Measurements on undoped SnS2 (2H polytype, hexagonal layered, P-3m1) find a band gap of 2.25 eV (single crystal, 300 K, FTIR optical absorption). HSE06 predicts that a calcium dopant on a tin site (Ca_{Sn}) in SnS2 (space group I41/amd) (substitution level 1/8) has a computed widest gap near the Fermi level of 1.684 eV and a computed gap between filled and empty levels of 0.000 eV.

HSE06 predicts that the (10-10) surface plane of BaRh2In (space group R-3m) (thickness t = 8.0 Å) has a work function of 3.2 eV.

MACE-MPA-0 (machine-learned potential) gives a lead dopant on a silicon site (Pb_{Si}) in Ca2Pd6Si (space group R-3m) (substitution level 1/4) (remark: doubtful) a substitution energy of 2.7 eV.

vdW-DF3-opt1 gives Nb9Mo7 (space group Pm-3m) a density of states within about 0.4 eV of the Fermi level of 0.764 states/eV per atom.